Simulation summary

Formula; Space group; System; Theory; Remark; Result; experimental value
LuSbI6; C2; Br substituting for I (site 3 of 3), 1 in 24; LDA; -; "computed width of the largest electronic gap close to EF 2.320 eV; computed gap between the highest occupied and lowest unoccupied levels 2.320 eV"; -
Ge8S3Se4Te; Pm; -; vdW-DF3-opt2; -; "computed width of the largest electronic gap close to EF 0.855 eV; computed gap between the highest occupied and lowest unoccupied levels 0.855 eV"; -
In4Te2SeS; R3m; P(Te) (site 2 of 2), substitution level 1/8; v2-sregTM; -; "computed width of the largest electronic gap close to EF 0.304 eV; computed gap between the highest occupied and lowest unoccupied levels 0.000 eV"; -
Al3P2As; Pm; neutral Va(As) (site 1 of 2), supercell of 48 atoms; DD-RSH-CAM; -; "computed width of the largest electronic gap close to EF 1.076 eV; computed gap between the highest occupied and lowest unoccupied levels 0.784 eV; total magnetic moment per cell 1 μ_B; largest local magnetic moment (spin contribution) 0.059 μ_B"; -
ordered Cs0.2Rb0.8I; Immm; -; r²SCAN; -; "computed width of the largest electronic gap close to EF 4.431 eV; computed gap between the highest occupied and lowest unoccupied levels 4.431 eV"; -
Tl2ScRbI6; R3; Mg(Tl) (site 1 of 2), substitution level 1/6; DSH; -; "computed width of the largest electronic gap close to EF 1.920 eV; computed gap between the highest occupied and lowest unoccupied levels 1.692 eV; total magnetic moment per cell 1 μ_B; largest local magnetic moment (spin contribution) 0.813 μ_B"; -
NiPtO3; R-3; -; r2SCAN0; not the ground state; "computed width of the largest electronic gap close to EF 4.332 eV; computed gap between the highest occupied and lowest unoccupied levels 4.332 eV; largest local magnetic moment (spin contribution) 1.765 μ_B"; -
Nb2GeO6; Cc; Ta(Nb) (site 2 of 2), substitution level 1/8; r2SCANh; -; "computed width of the largest electronic gap close to EF 2.835 eV; computed gap between the highest occupied and lowest unoccupied levels 2.835 eV"; -
SnLa2MgO6; R-3; -; HSE06; -; "computed width of the largest electronic gap close to EF 5.980 eV; computed gap between the highest occupied and lowest unoccupied levels 5.980 eV"; -
CaF2; Fm-3m; -; DD-r2SCANH; -; "computed width of the largest electronic gap close to EF 12.70 eV; computed gap between the highest occupied and lowest unoccupied levels 12.70 eV"; band gap = 12.6 eV
BiSc2SbTe6; Cm; neutral Sc(i), supercell of 30 atoms; HSE06+D3(BJ); doubtful; "computed width of the largest electronic gap close to EF 0.392 eV; total magnetic moment per cell 0.500 μ_B; largest local magnetic moment (spin contribution) 0.254 μ_B"; -
ordered Mg0.5Zn0.5O; P4/nmm; Cu(Zn), substitution level 1/8; RS-DDH; doubtful; computed width of the largest electronic gap close to EF 4.121 eV; Mg0.5Zn0.5O (alloy): band gap = 4.5 eV (film)
hexagonal LiO; P63/mmc; -; HSE03; -; "computed width of the largest electronic gap close to EF 4.373 eV; computed gap between the highest occupied and lowest unoccupied levels 4.373 eV"; optical gap = 3.0 eV (powder, 295 K, UV/Vis diffuse reflectance)
Pd3K2Te4; Fmmm; -; HSE06; -; "computed width of the largest electronic gap close to EF 0.991 eV; computed gap between the highest occupied and lowest unoccupied levels 0.991 eV"; -
Al4Ga2P3As3; Pmm2; neutral Va(Al) (site 2 of 4), supercell of 24 atoms; r²SCAN; -; "computed width of the largest electronic gap close to EF 1.393 eV; computed gap between the highest occupied and lowest unoccupied levels 0.000 eV"; -
Cd3Mg2S4Se; Imm2; Te(S) (site 2 of 4), substitution level 1/20; r²SCAN; -; "computed width of the largest electronic gap close to EF 2.094 eV; computed gap between the highest occupied and lowest unoccupied levels 2.094 eV"; -
Cs2SeF2Cl4; I4/mmm; -; r2SCAN+D3(BJ)-ATM; -; "computed width of the largest electronic gap close to EF 2.781 eV; computed gap between the highest occupied and lowest unoccupied levels 2.781 eV"; -
PtSn3S5Se3; Pm; Br(S) (site 1 of 5), substitution level 1/10; rSCAN; -; "computed width of the largest electronic gap close to EF 0.856 eV; computed gap between the highest occupied and lowest unoccupied levels 0.000 eV"; -
stannite CuZn2InS4; I-42m; -; GW (G₀W₀@HSE06); -; "computed width of the largest electronic gap close to EF 2.052 eV; computed gap between the highest occupied and lowest unoccupied levels 2.052 eV"; -
scheelite-type CaMoO4; I41/a; Hf substituting for Ca, 1 in 4; DD-PBE0; -; "computed width of the largest electronic gap close to EF 2.620 eV; computed gap between the highest occupied and lowest unoccupied levels 2.084 eV; total magnetic moment per cell 2 μ_B"; undoped CaMoO4 (I41/a): band gap = 4.76 eV (single crystal, optical absorption edge)
PtSn2S2Se4; P3m1; -; revTPSS; -; "computed width of the largest electronic gap close to EF 0.217 eV; computed gap between the highest occupied and lowest unoccupied levels 0.217 eV"; -
CoP2O7; C2; N(O) (site 1 of 4), substitution level 1/21; HSE06; doubtful; computed width of the largest electronic gap close to EF 1.625 eV; -
Li4Cl3Br; Pm-3m; Pb substituting for Li (next to 6 Cl), 1 in 32; LDA; -; "computed width of the largest electronic gap close to EF 4.476 eV; computed gap between the highest occupied and lowest unoccupied levels 0.000 eV"; -
antifluorite Li2O; -; Ir(Li), substitution level 1/32; vdW-DF-cx; -; "computed width of the largest electronic gap close to EF 1.296 eV; computed gap between the highest occupied and lowest unoccupied levels 0.000 eV"; undoped Li2O (Fm-3m): band gap = 8.0 eV